First-principles data

According to WC, InAu3O2 [Pmma] has a theoretical band gap of 0.0 eV. At the PBE+D3(BJ) level, a sheet of Bi3SbTe6 shows a theoretical band gap of 1.0 eV. According to PBEsol, TlCr₂ [I4/mmm] (+1% uniaxial strain along [001]) has a mean transverse strain of -0.352 %. According to PBE, InNa₂ClBr₂ [P3m1] has a density of 3.377 g/cm³, a mean distance to the nearest neighbour of 3.011 Å, a lattice constant a of 4.300 Å, a lattice constant c of 10.93 Å and a mean distance from the In site to its 6 nearest neighbours of 3.262 Å. At the PBEsol level, Fe2PdNi [P4/mmm] (+1.5% biaxial strain in the (001) plane) (remark: doubtful) shows a mean Fermi velocity of 4.603 10⁵ m/s. At the revTPSS level, Al2PSb [R3m] (remark: without LO-TO splitting) shows a highest zone-center phonon of 413 cm⁻¹. At the PBEsol level, V₂CdZnO₇ [C2/m] (C2 order with 67% unlike pairs) shows a theoretical band gap of 2.1 eV. According to PBEsol, Mg₄SrBa [P6₃mc] has a density of 2.840 g/cm³, a mean distance to the nearest neighbour of 3.363 Å, a lattice constant a of 6.470 Å, a lattice constant c of 10.39 Å and a mean distance from the Ba site to its 16 nearest neighbours of 3.817 Å. At the PET-OMat-S+D3(BJ) (machine-learned potential) level, SrGaGeH [P3m1] (-1% biaxial strain in the (10-10) plane) shows a volume of 18 Å³ per atom. According to HSE06@PBE, Mg₄TeO₇ [F4̄3m] has a theoretical band gap of 2.4 eV. According to PBEsol, AgFeF4 [Cmmm] has a longest distance from Fe to its first shell of neighbours of 2.014 Å. According to r²SCAN, B2 NiGa [Pm-3m] has a density of states within about 0.2 eV of the Fermi level of 0.409 states/eV per atom and a mean Fermi velocity of 7.290 10⁵ m/s. According to PBE, Al₃Pt₂ [P3̄m1] has a density of states within about 0.2 eV of the Fermi level of 0.177 states/eV per atom, a Drude plasma energy (mean over directions) of 5.403 eV, a Drude plasma energy (in the basal plane) of 5.897 eV, a Drude plasma energy (along c) of 4.246 eV, a resistivity times mean free path, ρλ (mean over directions) of 17.14 10⁻¹⁶ Ω m² and a resistivity times mean free path, ρλ (in the basal plane) of 14.39 10⁻¹⁶ Ω m². At the PBEsol level, TaCr2MoCN3 [P3m1] shows a density of states at the Fermi level of 0.379 states/eV per atom. At the PBEsol level, Cs2HgS [Fm-3m] shows a theoretical smallest direct gap of 1.868 eV. At the rSCAN level, C15 TiBe₂ (at 9 GPa) shows a magnetic moment of 0.4 μB per atom. At the PET-OMAD-S (machine-learned potential) level, SiZrN₂ [P4/mmm] shows a bulk modulus of 187 GPa. At the GLLB-SC level, Zn₃Cd₃S₅Se [Cm] shows an electron effective mass of 0.17 electron masses. According to PBEsol, Cd2ZnSe3 [I-4m2] has a theoretical smallest direct gap of 0.614 eV. Experiment gives Cd2ZnSe3 (alloy, P63mc) a band gap of 1.99 eV (295 K, photoluminescence). According to vdW-DF-C09, Al₂Ba₃Si₂ [Immm] has a theoretical band gap of 0.0 eV. According to optB88-vdW, Ag4BN2Cl [P4/mmm] (remark: doubtful: the gap is so narrow that the bands may be crossed or inverted) has a theoretical band gap of 0.1 eV. According to CHGNet 0.3.0 (machine-learned potential), MoCrC₂ [R3̄m] (at 9 GPa) has a volume of 9 Å³ per atom. According to PBE, a sheet of Hf2SSe2Te (-0.8% biaxial strain in its plane) (remark: doubtful) has a density of states within about 0.2 eV of the Fermi level of 0.125 states/eV per atom. According to HSEsol, Mg2ZrSiO6 [Pmm2] (on the lattice of Mg2ZrTiO6) has a theoretical smallest direct gap of 4.476 eV.